First-principles data

Calculations on BeBrCl (Pbam) (-2% uniaxial strain along [001]) with LDA yield a hole conductivity effective mass (directional harmonic mean) of 2.337 m_0.
Experiment gives Sn4SSe3 (alloy, Pnma) a band gap of 0.94 eV (300 K). Calculations on Sn4SSe3 (Pm) with LDA yield a calculated band gap of 0.4 eV.